Computed values

- SbGaP2 (P3m1): rSCAN (remark: doubtful: it includes the strain energy of another functional's geometry) energy of formation 0.0 eV per atom
- CoSb2Sn (R3m, #160): DFT (LDA) energy of formation 0.2 eV per atom
- NiAs-type BiPt: DFT-PBE (remark: doubtful: it includes the strain energy of another functional's geometry) energy of formation -0.3 eV per atom
- Pb2S3Sn (P-3m1, #164): DFT-PBEsol energy of formation -0.5 eV per atom
- GeO7SiY2 (Cm, #8): MACE-MPA-0+D3(BJ) (machine-learned potential) energy of formation -3.1 eV per atom
- InAlO3 (R3m): DFT-PBEsol energy of formation -2.1 eV per atom
- AuAgSn2 (Imm2): DFT-PBEsol (remark: doubtful: it includes the strain energy of another functional's geometry) energy of formation -0.1 eV per atom
- MgPb6Se7 (R-3m, #166): BLYP (remark: doubtful: it includes the strain energy of another functional's geometry) energy of formation -0.7 eV per atom
- LaRu3Si2 (P6/mmm): DFT-PBEsol energy of formation -0.6 eV per atom
- VB2 (P63/mmc): DFT-PBEsol energy of formation -0.7 eV per atom [expt.: VB2 (hexagonal, P6/mmm): formation enthalpy -203.9 kJ/mol, or -0.7044 eV/atom]
- As3Mn2SbV3 (P2/m, #10): DFT-PBE energy of formation -0.3 eV per atom
- N6Nb5Ta (C2/m, #12): optB88-vdW (remark: doubtful: it includes the strain energy of another functional's geometry) energy of formation -1.2 eV per atom
- Cs2MnS2 (Ibam, #72): DFT-PBEsol energy of formation -1.0 eV per atom
- Y2GeMoS8 (I-4m2): DFT-PBE (remark: doubtful: it includes the strain energy of another functional's geometry) energy of formation -1.0 eV per atom
- N4O4SbTa3 (Cm, #8): rSCAN energy of formation -1.7 eV per atom
- AgCu3Rh2 (Pm, #6): DFT-PBEsol energy of formation 0.1 eV per atom
- AuIn4 (I4/mmm, #139): DFT-r2SCAN energy of formation -0.1 eV per atom
- MgO6Sc2Zr (P2_1/c, #14): MACE-MPA-0 (machine-learned potential) energy of formation -3.4 eV per atom
- Zn5Se4Te (I-4m2): DFT-r2SCAN energy of formation -0.8 eV per atom
- InNa3S2 (Pmmm, #47): DFT-PBEsol energy of formation -0.6 eV per atom
- PdPt3Si4 (I4mm, #107): DFT-PBEsol (remark: doubtful: it includes the strain energy of another functional's geometry) energy of formation -0.6 eV per atom
- C7GeSi6 (R3m, #160): MACE-MPA-0 (machine-learned potential) energy of formation -0.2 eV per atom
- Fe2V (P-3m1, #164): PET-OMat-S (machine-learned potential) energy of formation 0.1 eV per atom
- PtS8Zr3 (R-3m, #166): PET-MAD-S 1.6 (machine-learned potential) energy of formation -1.4 eV per atom
- LiBSiO4 (I-4): DFT-r2SCAN energy of formation -2.8 eV per atom
- MgO4Ti2 (I4/mmm, #139): DFT-PBEsol (remark: doubtful: it includes the strain energy of another functional's geometry) energy of formation -2.3 eV per atom
- GaS8V4 (F-43m, #216): SCAN (remark: doubtful: it includes the strain energy of another functional's geometry) energy of formation -1.1 eV per atom
- Br2CdF2K2 (P4/mmm, #123): DFT (LDA) energy of formation -2.4 eV per atom
- LaLuO6Sc2 (I-42m, #121): DFT-PBEsol energy of formation -3.5 eV per atom
- Ga2Ni2Pr3 (Pbcm, #57): DFT-PBE energy of formation -0.5 eV per atom
- TmAg2In (Fm-3m): PET-OMat-S (machine-learned potential) energy of formation -0.4 eV per atom
- orthorhombic perovskite KNbO3, relaxed from orthorhombic Amm2: DFT-PBEsol energy of formation -2.6 eV per atom [expt.: formation enthalpy -1336 kJ/mol (orthorhombic perovskite, powder, 298 K, oxide melt solution calorimetry with thermochemical cycle)]